* orthorhombic V8Al intermetallic [No. 71]: TM volume 13.5 Å³ per atom
* V4C2GaSn [P-6m2]: HSE06 hybrid DFT volume 12.3 Å³ per atom
* Pd2AuAl [P4/mmm]: DFT (PBEsol) volume 14.8 Å³ per atom
* spinel ZnGa2O4 [Fd-3m], +1.5% biaxial strain in the (001) plane: HSE06 hybrid DFT volume 10.5 Å³ per atom
* trigonal Ga4AlBAs6 [No. 156], +2% biaxial strain in the (11-20) plane: DFT (PBEsol) volume 22.1 Å³ per atom
* trigonal Ni3In2 intermetallic [No. 164]: DFT (PBEsol) volume 15.2 Å³ per atom
* trigonal calcium tin sulfide (CaSn2S3) [No. 164], at 4.5 GPa: PET-MAD-S 1.6 (machine-learned potential) volume 22.9 Å³ per atom
* rhombohedral CAl4Cl6O [No. 160]: rVV10 volume 26.0 Å³ per atom
* tetragonal Y2CuPtGa4Al8 [No. 139]: r2SCAN meta-GGA volume 17.8 Å³ per atom
* rhombohedral HfZr4CN4 [No. 160], +0.5% uniaxial strain along [1-100]: r2SCAN meta-GGA volume 12.2 Å³ per atom
* CClN [Pmmn], at 4.5 GPa: PET-OMat-S+D3(BJ) (machine-learned potential) volume 15.5 Å³ per atom [observed: CClN (Pmmn) at ambient pressure: volume 21.63 Å³/atom (diffraction)]
* monoclinic C6H3Cl3 [No. 15], at 2 GPa: rVV10 volume 12.7 Å³ per atom
* hexagonal YPd2In3 intermetallic [No. 191]: r2SCAN meta-GGA volume 21.2 Å³ per atom
* rhombohedral yttrium nitride (Y5N) [No. 166], -0.75% uniaxial strain along [1-100]: PET-OMAD-S (machine-learned potential) volume 25.3 Å³ per atom
* orthorhombic Hf2NbAl intermetallic [No. 63], -3% uniaxial strain along [001]: DFT (PBEsol) volume 18.6 Å³ per atom
* orthorhombic TiMo intermetallic [No. 59]: r2SCAN meta-GGA volume 16.1 Å³ per atom
* orthorhombic lanthanum rhodium germanide (La3Rh4Ge4) [No. 71], +1.5% biaxial strain in the (001) plane: PET-OMAD-S (machine-learned potential) volume 20.1 Å³ per atom
* tetragonal barium scandium tin oxide (Ba2Sc2Sn2O) [No. 139]: OFR2 volume 26.9 Å³ per atom
* cubic Fe2MnPd intermetallic [No. 225], at 20 GPa: DFT (PBEsol) (remark: doubtful) volume 11.3 Å³ per atom
* tetragonal BaSrCa2Bi2O [No. 107]: DFT (PBEsol) volume 29.3 Å³ per atom
* cubic AsTe [No. 225]: HSE06 hybrid DFT volume 25.2 Å³ per atom
* SNF3 [Pnma], at 6 GPa: HSE06+D3 volume 11.8 Å³ per atom
* SbAs5S3Se6 [Cm], -1.5% uniaxial strain along [100]: rev-vdW-DF2 volume 22.9 Å³ per atom
* hexagonal ScAuAl intermetallic [No. 190], -1.6% biaxial strain in the (10-10) plane: r2SCAN meta-GGA (remark: doubtful) volume 18.1 Å³ per atom
* chalcopyrite CuInTe2: HSE06 hybrid DFT volume 30.6 Å³ per atom [observed: volume 29.33 Å³/atom (diffraction)]
* tetragonal Sb3S3O2 [No. 139], -4.5% biaxial strain in the (001) plane: rev-vdW-DF2 volume 18.2 Å³ per atom
* rhombohedral ordered NbGa0.5Al1.5 [No. 166]: HSE03 volume 15.6 Å³ per atom
* tetragonal CSe2 [No. 136]: rVV10 volume 29.4 Å³ per atom
* orthorhombic YCu4Ga intermetallic [No. 65]: DFT (PBEsol) volume 14.7 Å³ per atom
* rhombohedral sodium chloride (NaCl) [No. 160], +1.5% biaxial strain in the (11-20) plane: r2SCAN meta-GGA volume 29.3 Å³ per atom [observed: unstrained NaCl (Fm-3m): volume 22.43 Å³/atom (298 K, diffraction)]
* YIn5AlN7 [R3m], -1% biaxial strain in the (0001) plane: DFT (PBEsol) volume 12.0 Å³ per atom
* Zn2ScPd3 [P4/mmm]: vdW-DF-C09 volume 14.9 Å³ per atom